Calculated properties

Formula & Symmetry & Case & measured & Functional & Remark & Result \\
\hline
RbCdSb & P4/nmm & +1.2% biaxial strain in the (001) plane & - & PET-OMAD-S+D3(BJ) (machine-learned potential) & - & E(ε) − E(0) 1.371 meV/atom; mean in-plane normal stress in the tension-positive convention 0.583 GPa \\
zinc-blende CdS & F-43m & +3% uniaxial strain along [001] & unstrained CdS (sphalerite, F-43m): band gap = 2.42 eV (298 K) & B3LYP & - & theoretical band gap 2.32 eV \\
SnTaS₂Se₂ & P3m1 & - & - & PBE+D3(BJ) & - & V/N 21.4 A^3/atom \\
BaSrNb₂O₆ & P4/mmm & - & - & GGA-PBEsol & - & density 6.335 g/cm³; mean distance to the closest neighbouring atom 2.183 Å; unit-cell edge length a 4.050 Å; cell parameter along the c axis 8.097 Å; average Nb-site bond length (6 nearest neighbors) 2.025 Å \\
Mo₂Re & Fmmm & -2% biaxial strain in the (001) plane & - & GGA-PBEsol & - & near-Fermi-level density of states (DOS, window half-width ≈ 0.2 eV) 0.856 states/eV per atom; average electron speed at the Fermi level 6.676 10⁵ m/s; E(ε) − E(0) 20.31 meV/atom; mean in-plane normal stress in the tension-positive convention -10.94 GPa \\
CsTlCl3 & Pm-3m & - & CsTlCl3 (perovskite): optical gap = 2.5 eV (approximate value) & revPBE & - & theoretical band gap 0.00 eV \\
Li₂MgPb & P6₃/mmc & - & - & r²SCAN & - & ΔEf -0.33 eV/atom \\
W₃Mo₅ & C2/m & - & - & PET-OMAD-S (machine-learned potential) & - & V/N 15.5 A^3/atom \\
Re₂CoB₂ & P4/mbm & - & - & GGA-PBEsol & - & ΔEf -0.30 eV/atom \\
CdBiO₂Cl & P2₁/m & -0.5% uniaxial strain along [001] & unstrained CdBiO2Cl (P21/m): volume = 18.65 Å³/atom (293 K, diffraction) & MACE-MPA-0+D3(BJ) (machine-learned potential) & - & V/N 19.0 A^3/atom \\
H₄CoO₂Cl₂ & C2/m & - & saturation moment per atom = 0.3333 μB (in a saturating field, 4 K, magnetization) & GGA-PBEsol & - & net spin moment 0.33 μB/atom \\
Hg5STe4 & R3m & - & - & Stillinger-Weber (force field) & - & V/N 31.7 A^3/atom \\
Rb₄SeS₄ & P-43m & +4.5% shear strain between [110] and [001] & - & HSE06@PBE & - & theoretical band gap 1.87 eV \\
In₅Al₂N₇ & R-3m & - & - & RPBE & - & conduction-band effective mass 0.13 m_0 \\
defect chalcopyrite HgGa₂Se₄ & - & - & - & r²SCAN & - & hole effective mass mh* harmonically averaged over directions 0.294 m_0 \\
RbKRhF₆ & F-43m & -0.75% uniaxial strain along [001] & - & GGA-PBEsol & - & near-Fermi-level density of states (DOS, window half-width ≈ 0.2 eV) 0.800 states/eV per atom; spin polarisation in the vicinity of the Fermi level -99.37 %; max. atomic spin moment ms 0.684 μB \\
MoWO5 & I4mm & at 9 GPa & - & MACE-MPA-0 (machine-learned potential) & doubtful: it relaxed to a cell whose proportions differ from the given one's by over 8% & V/N 16.3 A^3/atom \\
TaMoN₂ & Imm2 & - & - & vdW-DF-cx & - & ΔEf -0.99 eV/atom \\
VMoCl6 & P-31m & +1% biaxial strain in the (10-10) plane & - & rVV10 & - & net spin moment 0.47 μB/atom \\
half-Heusler TiNiSi & - & - & - & GGA-PBE & without LO-TO splitting & ω_max(Γ) 328 cm⁻¹ \\
MgZnAl₄O₈ & F-43m & - & - & GGA-PBE & - & bulk elastic modulus 185 GPa \\
Pb₃Ge₃Si₄ & Imm2 & - & - & GGA-PBE & - & ΔEf 0.27 eV/atom \\
B₅AsSb₄ & R3m & - & - & GGA-PBEsol & - & V/N 17.1 A^3/atom \\
IrNi3Si4 & Pm & +1.5% biaxial strain in the (010) plane & - & GFN1-xTB (tight binding) & doubtful: it relaxed to a cell whose proportions differ from the given one's by over 8% & E(ε) − E(0) 2.521 meV/atom; mean in-plane normal stress in the tension-positive convention 1.978 GPa \\